compound & space group & system & expt. & theory & remark & result \\
\hline
3C-silicon carbide & F-43m, no. 216 & +2% uniaxial deformation along [001] & unstrained SiC (F-43m): volume = 10.35 Å³/atom (diffraction) & Tersoff (force field) & - & cell volume per atom 10.5 Å3/atom \\
3R-copper gallium oxide & - & +2.4% equibiaxial strain in (0001) & unstrained CuGaO2 (rhombohedral delafossite, R-3m): highest zone-centre phonon = 729 cm⁻¹ (Raman spectroscopy) & DFT-PBEsol & without LO-TO splitting & highest optical phonon frequency at Γ 692 1/cm \\